Relaxed structures from a DFT study of Co on Al's site in MgAl2O4 (Fd-3m)

They can include metastable forms and reference structures, such as a clean host or a free molecule. Learned potentials proposed many of the starting structures, and made any amorphous part.

A periodic cell (Al23CoMg12O48, charge +2), relaxed in DD-RSH-CAM:
84
Lattice="-8.0847 -4.0424 4.0424 -4.0424 4.0424 8.0847 -4.0424 8.0847 -4.0424" pbc="T T T"
Al -4.031 6.083 -2.01
O -5.946 6.18 -1.908
O -9.986 3.925 -0.109
O -4.148 6.184 -0.105
O -5.941 7.962 -0.111
Al -2.013 2.028 0.008
Al -8.086 4.047 0.012
Al -6.054 6.071 0.009
O -3.925 1.912 0.118
O -6.177 4.178 0.126
O -7.972 5.953 0.119
Mg -7.057 1.012 1.024
Mg -11.126 5.064 1.005
Mg -7.073 9.111 1.009
O -3.922 0.119 1.91
O -10.209 1.924 1.919
O -2.128 1.908 1.912
O -7.965 4.169 1.912
O -6.17 5.956 1.917
Al -10.078 0.01 2.048
Al -2.024 0.014 2.015
Al -4.035 2.026 2.028
Al -6.046 4.038 2.044
Al -8.088 6.056 2.025
O -8.195 -0.107 2.14
O -5.945 2.144 2.141
O -12.239 3.925 2.143
O -4.151 3.935 2.143
O -9.992 6.171 2.135
O -8.203 7.953 2.141
Mg -5.056 -1.003 3.026
Mg -5.04 7.068 3.041
Mg -9.079 3.031 3.052
O -8.197 -1.897 3.932
O -9.987 -0.107 3.933
O -4.15 2.14 3.933
O -5.945 3.932 3.934
O -8.189 6.187 3.935
O -9.985 7.951 3.921
Al -8.079 0.005 4.048
Al -6.058 2.024 4.048
Al -12.121 4.047 4.048
Al -4.036 4.047 4.047
Al -10.106 6.054 4.041
Co -8.079 8.09 4.047
O -6.172 0.117 4.163
O -7.963 1.907 4.166
O -10.217 4.17 4.165
O -12.011 5.953 4.158
O -6.173 8.227 4.172
O -7.967 9.993 4.157
Mg -11.103 1.012 5.067
Mg -7.056 5.059 5.071
Mg -11.119 9.114 5.055
Al -6.079 0 6.047
O -7.965 0.117 5.955
O -6.169 1.898 5.956
O -12.005 4.175 5.952
O -3.923 4.163 5.956
O -10.209 5.957 5.957
O -7.953 8.229 5.953
Al -8.081 2.024 6.066
Al -10.089 4.039 6.077
Al -12.126 6.066 6.065
O -9.986 2.144 6.181
O -8.191 3.93 6.182
O -14.034 6.181 6.18
O -5.946 6.196 6.18
O -12.243 7.96 6.188
Mg -9.099 -1.002 7.072
Mg -5.06 3.035 7.067
Mg -9.087 7.066 7.087
O -8.192 2.14 7.978
O -9.984 3.933 7.976
O -12.235 6.184 7.983
Al -10.101 2.026 8.088
Al -8.077 4.047 8.088
Al -14.142 6.082 8.098
O -10.217 0.118 8.204
O -12.007 1.912 8.203
O -6.171 4.164 8.202
O -10.215 1.908 9.999
Al -10.118 0.015 10.099
Al -12.121 2.028 10.111

A periodic cell (Al23CoMg12O48, charge +2, net moment 2 μB), relaxed in DD-RSH-CAM with forces of up to 0.15 eV/Å left:
84
Lattice="-8.0847 -4.0424 4.0424 -4.0424 4.0424 8.0847 -4.0424 8.0847 -4.0424" pbc="T T T"
Al -4.031 6.168 -1.973
O -5.922 6.192 -1.896
O -9.999 3.91 -0.087
O -4.148 6.18 -0.106
O -5.937 7.978 -0.115
Al -2.012 2.024 0
Al -8.085 4.047 0.011
Al -6.062 6.079 0.008
O -3.915 1.908 0.119
O -6.188 4.183 0.136
O -7.98 5.954 0.088
Mg -7.035 1.004 1.022
Mg -11.114 5.076 1.005
Mg -7.051 9.132 0.964
O -3.914 0.117 1.904
O -10.229 1.895 1.911
O -2.131 1.92 1.905
O -7.987 4.185 1.925
O -6.21 5.985 1.922
Al -9.96 0.002 2.04
Al -2.022 0.03 2.02
Al -4.035 2.039 2.024
Al -6.061 4.062 2.04
Al -8.102 6.05 1.951
O -8.146 -0.108 2.145
O -5.944 2.161 2.125
O -12.225 3.955 2.139
O -4.158 3.95 2.138
O -8.235 7.972 2.051
O -9.985 6.199 2.155
Mg -5.054 -0.994 3.003
Mg -9.079 3.019 3.04
Mg -4.995 7.048 3.02
O -8.192 -1.891 3.93
O -9.989 -0.098 3.908
O -4.16 2.15 3.919
O -5.956 3.949 3.933
O -10.185 7.977 3.935
Co -7.944 8.09 3.912
Al -8.069 0.005 4.038
Al -6.061 2.052 4.023
Al -4.034 4.047 4.045
Al -10.144 5.969 4.042
O -8.25 6.261 3.982
O -6.176 0.117 4.115
Al -12.138 4.047 4.064
O -7.961 1.901 4.161
O -10.213 4.139 4.151
O -12.01 5.957 4.159
O -6.083 8.207 4.203
O -8.014 9.919 4.218
Mg -11.102 1.013 5.069
Mg -7.055 5.056 5.081
Mg -11.225 9.208 5.177
Al -6.072 0.008 5.928
O -6.16 1.891 5.937
O -12.001 4.159 5.948
O -10.221 5.945 5.932
O -7.94 0.107 5.958
O -3.922 4.146 5.967
Al -8.074 2.029 6.065
Al -10.094 4.023 6.076
Al -12.125 6.058 6.073
Al -14.156 8.075 6.071
O -9.979 2.132 6.185
O -8.188 3.932 6.173
O -14.038 6.152 6.221
O -5.926 6.204 6.17
O -12.253 7.954 6.199
O -7.966 8.202 6.153
Mg -9.1 -1.003 7.07
Mg -5.07 3.038 7.066
Mg -9.209 6.971 7.193
O -8.193 2.145 7.968
O -9.978 3.935 7.967
O -12.204 6.183 7.991
Al -10.098 2.013 8.088
Al -8.072 4.047 8.083
Al -14.068 6.088 8.113
O -10.212 0.102 8.211
O -11.993 1.902 8.213
O -6.162 4.163 8.198
O -10.199 1.892 9.997
Al -12.097 2.001 10.114

A periodic cell (Al23CoMg12O48, charge +1, net moment 1 μB), relaxed in DD-RSH-CAM:
84
Lattice="-8.0847 -4.0424 4.0424 -4.0424 4.0424 8.0847 -4.0424 8.0847 -4.0424" pbc="T T T"
Al -4.042 6.084 -2.003
O -5.937 6.178 -1.907
O -9.995 3.926 -0.108
O -4.15 6.17 -0.118
O -5.942 7.97 -0.114
Al -2.021 2.021 0.003
Al -8.081 4.043 -0.002
Al -6.061 6.064 0
O -3.925 1.909 0.111
O -6.181 4.157 0.114
O -7.973 5.957 0.117
Mg -7.061 1.007 1.011
Mg -11.116 5.068 1.009
Mg -7.052 9.115 0.998
O -3.923 0.113 1.904
O -10.227 1.894 1.897
O -2.133 1.908 1.906
O -7.975 4.159 1.912
O -6.186 5.949 1.907
Al -10.083 -0.002 2.042
Al -2.022 0.007 2.018
Al -4.04 2.021 2.021
Al -6.058 4.036 2.024
Al -8.081 6.043 2.002
O -8.202 -0.108 2.127
O -5.947 2.134 2.136
O -12.233 3.926 2.13
O -4.157 3.929 2.138
O -9.981 6.191 2.145
O -8.185 7.975 2.164
Mg -5.052 -1.007 3.02
Mg -9.092 3.017 3.033
Mg -5.039 7.055 3.012
O -8.199 -1.897 3.926
O -9.998 -0.108 3.923
O -4.156 2.134 3.931
O -5.951 3.928 3.931
O -8.194 6.203 3.93
O -9.96 7.975 3.94
Al -8.083 0 4.042
Al -6.06 2.022 4.038
Al -12.127 4.042 4.044
Al -4.041 4.043 4.043
Al -10.123 6.042 4.044
Co -8.083 8.085 4.042
O -10.212 4.159 4.15
O -6.205 8.194 4.144
O -6.168 0.108 4.162
O -7.966 1.897 4.159
O -12.008 5.957 4.152
O -7.971 9.966 4.154
Mg -11.114 1.007 5.064
Mg -7.054 5.044 5.071
Mg -11.126 9.115 5.073
O -12.011 4.157 5.944
O -10.217 5.949 5.939
O -7.98 8.194 5.921
Al -6.082 0.002 6.043
O -7.963 0.108 5.957
O -6.173 1.894 5.951
O -3.929 4.156 5.953
Al -8.086 2.022 6.065
Al -10.1 4.035 6.067
Al -12.125 6.064 6.063
O -9.989 2.134 6.178
O -8.194 3.928 6.174
O -14.033 6.178 6.188
O -5.95 6.191 6.175
O -12.239 7.97 6.182
Mg -9.105 -1.007 7.073
Mg -5.069 3.04 7.056
Mg -9.113 7.055 7.086
O -8.194 2.133 7.969
O -9.987 3.929 7.967
O -12.242 6.17 7.974
Al -10.104 2.021 8.085
Al -8.082 4.042 8.084
Al -14.127 6.085 8.083
O -10.221 0.113 8.202
O -12.014 1.909 8.2
O -6.172 4.156 8.196
O -10.219 1.908 9.991
Al -10.107 0.007 10.102
Al -12.121 2.021 10.104

A periodic cell (Al23CoMg12O48, net moment 4 μB), relaxed in DD-RSH-CAM with forces of up to 0.15 eV/Å left:
84
Lattice="-8.0847 -4.0424 4.0424 -4.0424 4.0424 8.0847 -4.0424 8.0847 -4.0424" pbc="T T T"
Al -4.03 6.077 -1.999
Al -6.062 8.084 -2.021
O -5.943 6.176 -1.909
O -9.977 3.936 -0.118
O -4.156 6.191 -0.099
O -5.953 7.969 -0.115
Al -2.017 2.023 -0.001
Al -8.072 4.042 -0.01
Al -6.061 6.064 -0.001
O -3.923 1.905 0.116
O -6.17 4.159 0.114
O -7.965 5.937 0.099
Mg -7.072 1.012 1.011
Mg -11.124 5.037 1.002
Mg -7.073 9.099 1.001
O -3.927 0.111 1.908
O -10.202 1.923 1.921
O -2.134 1.906 1.906
O -7.966 4.151 1.894
O -6.18 5.951 1.907
Al -10.091 0.012 2.044
Al -4.04 2.02 2.02
Al -6.061 4.044 2.02
Al -8.093 6.049 1.999
O -8.191 -0.111 2.141
O -5.946 2.136 2.136
O -12.242 3.933 2.149
O -4.154 3.929 2.135
O -10.006 6.162 2.122
O -8.225 7.942 2.058
Mg -5.052 -1.012 3.032
Mg -9.082 3.047 3.04
Mg -5.047 7.071 3.031
O -8.197 -1.914 3.927
O -9.979 -0.111 3.941
O -4.156 2.138 3.924
O -5.948 3.927 3.928
O -8.224 6.121 3.904
O -10.038 7.945 3.906
Al -8.083 -0.001 4.041
Al -6.063 2.02 4.043
Al -4.041 4.044 4.042
Al -10.125 6.042 4.031
Co -8.082 8.085 4.042
O -6.187 0.112 4.144
Al -12.134 4.043 4.053
O -7.968 1.912 4.158
O -10.229 4.148 4.159
O -12.024 5.942 4.157
O -6.127 8.224 4.179
O -7.943 10.049 4.18
Mg -11.114 1.013 5.054
Mg -7.072 5.045 5.055
Mg -11.119 9.098 5.053
O -7.973 0.111 5.94
O -3.926 4.159 5.949
O -10.214 5.953 5.946
Al -6.074 -0.011 6.041
O -6.171 1.903 5.952
O -12.014 4.159 5.958
O -7.94 8.227 6.027
Al -8.079 2.019 6.063
Al -10.107 4.044 6.064
Al -12.123 6.063 6.062
O -9.987 2.137 6.18
O -8.199 3.926 6.179
O -14.033 6.176 6.182
O -5.952 6.182 6.174
O -12.238 7.967 6.169
Mg -9.092 -1.01 7.071
Mg -5.052 3.039 7.071
Mg -9.092 7.072 7.084
O -8.199 2.136 7.97
O -9.988 3.928 7.971
O -12.229 6.186 7.967
Al -10.105 2.02 8.085
Al -8.081 4.043 8.086
Al -14.127 6.085 8.097
O -10.218 0.112 8.197
O -12.011 1.908 8.2
O -6.174 4.158 8.198
O -10.22 1.907 9.99
Al -10.103 0 10.103
Al -12.128 2.024 10.107

A periodic cell (Al23CoMg12O48, charge -1, net moment 3 μB), relaxed in DD-RSH-CAM:
84
Lattice="-8.0847 -4.0424 4.0424 -4.0424 4.0424 8.0847 -4.0424 8.0847 -4.0424" pbc="T T T"
Al -4.014 6.081 -2.006
Al -6.06 8.08 -2.015
O -5.946 6.179 -1.912
O -9.956 3.949 -0.13
O -4.166 6.202 -0.084
O -5.967 7.969 -0.111
Al -2.021 2.024 -0.002
Al -8.064 4.043 -0.018
Al -6.061 6.064 0
O -3.928 1.904 0.117
O -6.156 4.159 0.11
O -7.956 5.925 0.084
Mg -7.087 1.014 1.01
Mg -11.136 5.005 0.988
Mg -7.084 9.088 1.015
O -3.93 0.113 1.91
O -2.137 1.907 1.91
O -10.175 1.952 1.949
O -7.953 4.135 1.874
O -6.178 5.948 1.911
Al -10.091 0.036 2.034
Al -4.04 2.021 2.021
Al -6.062 4.047 2.014
Al -8.109 6.047 2.006
O -8.253 7.91 1.977
Al -10.117 8.049 2.008
O -5.943 2.136 2.132
O -4.15 3.93 2.133
O -10.033 6.133 2.093
O -8.176 -0.118 2.159
O -12.254 3.95 2.168
Mg -5.05 -1.014 3.047
Mg -5.055 7.082 3.043
Mg -9.072 3.079 3.054
O -8.203 -1.926 3.922
O -9.965 -0.118 3.949
O -4.152 2.139 3.924
O -5.942 3.927 3.928
O -8.257 6.014 3.867
O -10.148 7.91 3.871
Al -8.083 0 4.042
Al -6.06 2.019 4.044
Al -4.038 4.043 4.04
Al -10.119 6.047 4.016
Co -8.083 8.085 4.042
O -6.2 0.118 4.135
Al -12.144 4.042 4.06
O -7.962 1.926 4.162
O -10.252 4.135 4.171
O -12.041 5.923 4.168
O -6.018 8.259 4.213
O -7.908 10.155 4.217
Mg -11.115 1.014 5.038
Mg -7.081 5.051 5.044
Mg -11.11 9.087 5.041
O -7.989 0.118 5.925
O -3.926 4.158 5.944
O -10.214 5.948 5.948
O -6.173 1.904 5.952
O -12.014 4.159 5.968
Al -8.081 2.019 6.064
Al -10.11 4.047 6.062
Al -12.125 6.064 6.063
Al -14.14 8.081 6.064
O -7.912 8.26 6.107
O -9.993 2.135 6.182
O -8.197 3.926 6.183
O -14.036 6.179 6.179
O -5.95 6.181 6.175
O -12.236 7.968 6.158
Mg -9.078 -1.014 7.075
Mg -5.042 3.034 7.083
Mg -9.082 7.082 7.069
O -8.2 2.139 7.972
O -9.992 3.93 7.975
O -12.21 6.204 7.958
Al -10.104 2.021 8.085
Al -8.084 4.043 8.086
Al -14.131 6.081 8.111
O -10.215 0.113 8.194
O -12.008 1.904 8.197
O -6.181 4.158 8.199
O -10.215 1.907 9.988
Al -12.127 2.024 10.105

A periodic cell (Al23CoMg12O48, charge -2, net moment 2 μB), relaxed in DD-RSH-CAM with forces of up to 0.16 eV/Å left:
84
Lattice="-8.0847 -4.0424 4.0424 -4.0424 4.0424 8.0847 -4.0424 8.0847 -4.0424" pbc="T T T"
Al -3.998 6.077 -2.014
Al -6.061 8.08 -2.009
O -5.943 6.182 -1.909
O -9.935 3.96 -0.144
O -4.178 6.219 -0.07
O -5.981 7.97 -0.106
Al -2.014 2.024 -0.004
Al -8.054 4.043 -0.03
Al -6.061 6.064 0.001
O -3.926 1.901 0.116
O -6.142 4.158 0.104
O -7.944 5.909 0.066
Mg -7.107 1.015 1.007
Mg -11.146 4.965 0.98
Mg -7.095 9.08 1.039
O -3.935 0.113 1.913
O -2.14 1.909 1.912
O -7.938 4.123 1.852
O -6.178 5.944 1.911
O -8.291 7.875 1.884
Al -10.098 0.05 2.025
O -10.15 1.981 1.975
Al -4.041 2.021 2.021
Al -6.062 4.048 2.008
Al -8.123 6.05 2.011
Al -10.11 8.035 2.015
O -5.942 2.134 2.129
O -4.145 3.928 2.128
O -10.056 6.104 2.07
O -8.162 -0.125 2.175
O -12.27 3.962 2.193
Mg -5.049 -1.016 3.066
Mg -9.06 3.119 3.064
Mg -5.079 7.087 3.056
O -8.288 5.912 3.837
O -10.24 7.875 3.835
O -8.2 -1.943 3.925
O -4.153 2.141 3.926
O -5.937 3.928 3.927
O -9.951 -0.125 3.962
Al -8.083 -0.001 4.043
Al -6.065 2.018 4.045
Al -4.037 4.043 4.037
Al -10.114 6.05 4.003
Co -8.083 8.086 4.041
O -6.215 0.126 4.121
Al -12.154 4.042 4.074
O -7.964 1.941 4.161
O -10.273 4.123 4.186
O -12.058 5.909 4.18
O -5.926 8.293 4.248
O -7.878 10.259 4.245
Mg -11.117 1.016 5.018
Mg -7.089 5.065 5.036
Mg -11.085 9.081 5.029
O -8.004 0.126 5.91
O -6.174 1.909 5.949
O -3.923 4.157 5.937
O -10.215 5.945 5.947
O -12.021 4.157 5.985
Al -8.079 2.019 6.059
Al -10.119 4.048 6.062
Al -12.125 6.063 6.063
O -12.228 7.969 6.143
Al -14.131 8.08 6.066
O -9.994 2.134 6.183
O -8.2 3.929 6.189
O -14.036 6.183 6.182
O -5.95 6.176 6.176
O -7.876 8.295 6.2
Mg -9.069 7.089 7.046
Mg -9.06 -1.014 7.077
Mg -5.035 3.02 7.089
O -12.193 6.22 7.946
O -8.199 2.141 7.971
O -9.995 3.93 7.978
Al -10.104 2.022 8.083
Al -8.086 4.042 8.088
Al -14.137 6.076 8.127
O -10.213 0.114 8.192
O -12.008 1.901 8.2
O -6.186 4.157 8.2
O -10.215 1.908 9.984
Al -12.13 2.025 10.112

A periodic cell (Al23CoMg12O48, charge +2, net moment 2 μB), relaxed in HSE06 with forces of up to 0.14 eV/Å left:
84
Lattice="-8.0847 -4.0424 4.0424 -4.0424 4.0424 8.0847 -4.0424 8.0847 -4.0424" pbc="T T T"
Al -4.044 6.095 -1.962
O -5.925 6.169 -1.908
O -10.005 3.927 -0.091
O -4.137 6.164 -0.099
O -5.938 7.973 -0.106
Al -2.014 2.024 0.014
Al -8.076 4.047 0.002
Al -6.058 6.069 0.005
O -3.92 1.917 0.113
O -6.178 4.164 0.119
O -7.978 5.972 0.111
Mg -7.044 1.005 1.021
Mg -11.106 5.087 1.021
Mg -7.037 9.131 0.988
O -3.918 0.114 1.91
O -10.246 1.892 1.881
O -2.126 1.913 1.915
O -7.983 4.168 1.931
O -6.191 5.965 1.919
Al -2.019 0.012 2.021
Al -4.038 2.026 2.027
Al -6.054 4.037 2.034
Al -8.073 6.039 1.974
O -8.195 -0.097 2.124
Al -10.066 -0.012 2.063
O -5.949 2.138 2.138
O -12.217 3.927 2.123
O -4.155 3.94 2.144
O -9.955 6.203 2.172
O -8.18 8 2.185
Mg -5.052 -0.995 3.013
Mg -9.095 3.008 3.032
Mg -5.019 7.048 3.005
O -8.189 -1.891 3.939
O -10.003 -0.096 3.932
O -4.153 2.135 3.942
O -5.957 3.939 3.94
O -9.944 7.998 3.944
Al -8.079 0.005 4.048
Al -6.06 2.028 4.039
Al -12.124 4.047 4.05
Al -4.039 4.047 4.049
O -8.158 6.276 3.969
O -10.197 4.168 4.143
O -12.018 5.973 4.148
Al -10.154 6.042 4.055
Co -8.082 8.09 4.05
O -6.217 8.179 4.148
O -8 9.903 4.127
O -6.156 0.107 4.164
O -7.971 1.901 4.157
Mg -11.106 1.005 5.085
Mg -7.033 5.038 5.095
Mg -11.14 9.13 5.088
O -12.01 4.164 5.949
O -10.208 5.968 5.936
O -7.976 8.181 5.912
Al -6.095 0.022 6.035
O -7.964 0.106 5.972
O -6.171 1.904 5.957
O -3.929 4.155 5.968
Al -8.088 2.028 6.067
Al -10.095 4.04 6.072
Al -12.121 6.068 6.069
O -9.989 2.14 6.179
O -8.19 3.94 6.171
O -14.035 6.172 6.202
O -5.947 6.191 6.181
O -12.235 7.973 6.189
Mg -5.084 3.056 7.044
Mg -9.116 -0.995 7.074
Mg -9.119 7.05 7.108
O -8.187 2.135 7.973
O -9.984 3.939 7.971
O -12.227 6.165 7.989
Al -10.101 2.026 8.091
Al -8.079 4.047 8.089
Al -14.09 6.098 8.084
O -10.217 0.113 8.208
O -12.016 1.918 8.206
O -6.16 4.155 8.201
O -10.212 1.915 10.002
Al -10.108 0.015 10.107
Al -12.113 2.024 10.113

A periodic cell (Al23CoMg12O48, net moment 4 μB), relaxed in HSE06:
84
Lattice="-8.0847 -4.0424 4.0424 -4.0424 4.0424 8.0847 -4.0424 8.0847 -4.0424" pbc="T T T"
Al -4.028 6.078 -1.998
Al -6.062 8.084 -2.02
O -5.944 6.173 -1.912
O -9.982 3.941 -0.115
O -4.154 6.186 -0.093
O -5.957 7.973 -0.11
Al -2.018 2.021 0.001
Al -8.073 4.043 -0.01
Al -6.061 6.064 0
O -3.928 1.908 0.113
O -6.166 4.154 0.109
O -7.969 5.942 0.092
Mg -7.072 1.011 1.012
Mg -11.125 5.039 1.001
Mg -7.07 9.102 1.003
O -3.93 0.109 1.912
O -10.198 1.926 1.924
O -2.131 1.909 1.911
O -7.969 4.146 1.898
O -6.179 5.954 1.911
Al -10.091 0.013 2.045
Al -4.04 2.021 2.021
Al -6.061 4.044 2.019
Al -8.095 6.049 1.997
O -8.223 7.943 2.041
O -8.187 -0.109 2.137
O -5.95 2.133 2.13
O -12.239 3.939 2.144
O -4.151 3.934 2.131
O -10.01 6.158 2.118
Mg -5.052 -1.011 3.031
Mg -9.083 3.045 3.041
Mg -5.049 7.069 3.028
O -8.195 -1.916 3.929
O -9.983 -0.11 3.947
O -4.153 2.135 3.929
O -5.951 3.933 3.931
O -8.222 6.105 3.904
O -10.053 7.947 3.908
Al -8.083 0 4.042
Al -6.063 2.022 4.04
Al -4.04 4.043 4.04
Al -10.125 6.041 4.028
Co -8.083 8.085 4.042
O -6.183 0.11 4.138
Al -12.134 4.042 4.052
O -7.97 1.916 4.156
O -10.226 4.143 4.157
O -12.028 5.946 4.155
O -6.112 8.222 4.177
O -7.944 10.065 4.18
Mg -11.114 1.012 5.054
Mg -7.069 5.048 5.058
Mg -11.117 9.101 5.057
O -7.978 0.109 5.946
O -10.212 5.955 5.946
Al -6.074 -0.013 6.04
O -6.169 1.905 5.953
O -12.017 4.156 5.961
O -3.93 4.154 5.95
O -7.942 8.227 6.043
Al -8.082 2.02 6.063
Al -10.106 4.043 6.065
Al -12.125 6.063 6.063
O -9.993 2.133 6.177
O -8.194 3.931 6.177
O -14.037 6.173 6.181
O -5.954 6.18 6.173
O -12.234 7.971 6.166
Mg -9.093 -1.01 7.071
Mg -5.054 3.036 7.069
Mg -9.095 7.068 7.081
O -8.193 2.132 7.974
O -9.993 3.933 7.975
O -12.222 6.182 7.971
Al -10.104 2.021 8.085
Al -8.083 4.042 8.087
Al -14.125 6.086 8.099
O -10.214 0.109 8.194
O -12.015 1.911 8.195
O -6.172 4.152 8.195
O -10.215 1.91 9.993
Al -10.102 0 10.103
Al -12.126 2.022 10.106

A periodic cell (Al23CoMg12O48), relaxed in HSE06 with forces of up to 0.14 eV/Å left:
84
Lattice="-8.0847 -4.0424 4.0424 -4.0424 4.0424 8.0847 -4.0424 8.0847 -4.0424" pbc="T T T"
Al -4.038 6.062 -2.023
O -5.949 6.176 -1.909
O -9.995 3.932 -0.112
O -4.151 6.173 -0.11
O -5.952 7.975 -0.11
Al -2.02 2.02 0.001
Al -8.083 4.043 0
Al -6.061 6.064 0
O -3.931 1.912 0.109
O -6.171 4.152 0.11
O -7.972 5.954 0.11
Mg -7.071 1.011 1.011
Mg -11.117 5.053 1.008
Mg -7.068 9.099 1.016
O -3.93 0.111 1.909
O -10.21 1.916 1.915
O -2.13 1.911 1.911
O -7.971 4.153 1.912
O -6.173 5.951 1.909
Al -10.106 0.004 2.02
Al -2.02 0.001 2.021
Al -4.04 2.021 2.021
Al -6.061 4.042 2.021
Al -8.085 6.065 2.022
Al -10.103 8.081 2.022
O -8.193 -0.111 2.13
O -5.951 2.132 2.131
O -12.237 3.932 2.129
O -4.15 3.932 2.132
O -9.997 6.169 2.127
O -8.199 7.967 2.119
Mg -5.051 -1.01 3.03
Mg -9.091 3.032 3.034
Mg -5.056 7.071 3.027
O -8.195 -1.91 3.929
O -9.994 -0.111 3.932
O -4.15 2.131 3.933
O -5.952 3.934 3.933
O -8.199 6.163 3.925
O -10.005 7.967 3.926
Al -8.082 0 4.043
Al -6.061 2.022 4.041
Al -12.125 4.042 4.041
Al -4.041 4.043 4.043
Al -10.102 6.065 4.039
Co -8.082 8.085 4.043
O -6.171 0.111 4.152
O -7.97 1.911 4.155
O -10.213 4.153 4.155
O -12.014 5.953 4.153
O -6.16 8.202 4.158
O -7.966 10.007 4.159
Mg -11.114 1.01 5.054
Mg -7.068 5.059 5.057
Mg -11.109 9.098 5.057
O -7.973 0.111 5.955
O -6.174 1.908 5.951
O -12.015 4.152 5.953
O -3.931 4.151 5.954
O -10.216 5.95 5.951
O -7.966 8.202 5.966
Al -8.084 2.022 6.064
Al -10.103 4.041 6.065
Al -12.125 6.064 6.064
O -9.994 2.131 6.174
O -8.191 3.934 6.173
O -14.035 6.176 6.176
O -5.949 6.177 6.176
O -12.235 7.976 6.173
Mg -9.094 -1.011 7.074
Mg -5.055 3.026 7.07
Mg -9.098 7.07 7.068
O -8.191 2.13 7.975
O -9.993 3.932 7.975
O -12.235 6.173 7.974
Al -10.104 2.021 8.084
Al -8.082 4.042 8.084
Al -14.148 6.063 8.088
O -10.215 0.111 8.194
O -12.016 1.912 8.194
O -6.171 4.151 8.194
O -10.214 1.911 9.994
Al -10.104 0.001 10.105
Al -12.124 2.02 10.105

A periodic cell (Al23CoMg12O48), relaxed in DD-RSH-CAM with forces of up to 0.11 eV/Å left:
84
Lattice="-8.0847 -4.0424 4.0424 -4.0424 4.0424 8.0847 -4.0424 8.0847 -4.0424" pbc="T T T"
Al -4.039 6.062 -2.023
O -5.948 6.178 -1.908
O -9.991 3.927 -0.115
O -4.154 6.177 -0.114
O -5.948 7.972 -0.114
Al -2.018 2.023 -0.002
Al -8.083 4.042 0
Al -6.06 6.064 -0.001
O -3.925 1.909 0.111
O -6.176 4.156 0.113
O -7.968 5.95 0.114
Mg -7.071 1.012 1.009
Mg -11.115 5.051 1.01
Mg -7.07 9.097 1.013
O -3.927 0.113 1.907
O -10.215 1.911 1.911
O -2.133 1.908 1.906
O -7.968 4.156 1.908
O -6.176 5.95 1.906
Al -10.105 0.003 2.02
Al -2.02 0 2.02
Al -4.04 2.021 2.02
Al -6.061 4.043 2.021
Al -8.084 6.064 2.023
Al -10.104 8.083 2.023
O -8.196 -0.112 2.133
O -5.947 2.135 2.136
O -12.24 3.928 2.134
O -4.154 3.928 2.136
O -9.993 6.174 2.131
O -8.201 7.966 2.131
Mg -5.051 -1.012 3.031
Mg -9.092 3.033 3.033
Mg -5.054 7.071 3.03
O -8.196 -1.907 3.929
O -9.992 -0.112 3.929
O -4.155 2.134 3.929
O -5.948 3.928 3.929
O -8.2 6.173 3.925
O -9.993 7.968 3.925
Al -8.083 0 4.041
Al -6.063 2.02 4.044
Al -12.124 4.043 4.042
Al -4.04 4.043 4.043
Al -10.102 6.066 4.04
Co -8.082 8.084 4.043
O -6.174 0.112 4.156
O -7.969 1.907 4.156
O -10.216 4.157 4.156
O -12.012 5.951 4.156
O -6.171 8.202 4.159
O -7.967 9.996 4.159
Mg -11.115 1.012 5.055
Mg -7.07 5.054 5.054
Mg -11.112 9.097 5.054
O -7.969 0.113 5.949
O -10.217 5.95 5.949
O -6.174 1.906 5.951
O -12.013 4.155 5.95
O -3.927 4.156 5.95
O -7.965 8.202 5.954
Al -8.08 2.02 6.063
Al -10.105 4.043 6.063
Al -12.124 6.063 6.063
O -9.988 2.136 6.178
O -8.197 3.929 6.177
O -14.031 6.177 6.178
O -5.949 6.179 6.176
O -12.238 7.971 6.177
Mg -9.094 -1.01 7.073
Mg -5.053 3.03 7.072
Mg -9.095 7.073 7.072
O -8.196 2.135 7.97
O -9.989 3.928 7.971
O -12.24 6.177 7.97
Al -10.105 2.02 8.085
Al -8.082 4.043 8.085
Al -14.149 6.061 8.087
O -10.218 0.113 8.198
O -12.013 1.908 8.2
O -6.175 4.157 8.197
O -10.219 1.907 9.992
Al -10.104 0 10.105
Al -12.127 2.022 10.107
